Simulation summary

At the PBEsol level, Cu4ICl3 in P-43m (remark: doubtful) shows a mean electronic relative permittivity of 7.223 and a long-wavelength refractive index (mean over directions) of 2.688.
According to PBEsol, Cs2Ca2H2Cl3F in Fmmm has a mean electronic relative permittivity of 3.000 and a long-wavelength refractive index (mean over directions) of 1.732.
According to PBEsol, BeCd3SeTe3 in Cm (remark: doubtful) has a mean electronic relative permittivity of 8.283 and a long-wavelength refractive index (mean over directions) of 2.878.
According to LDA, wolframite-type magnesium molybdate in P2/c has a mean electronic relative permittivity of 4.819 and a long-wavelength refractive index (mean over directions) of 2.195. In the lab, MgMoO4 (C2/m) shows a refractive index of 1.82 (powder, at 589 nm, least principal value, grain immersion in white light).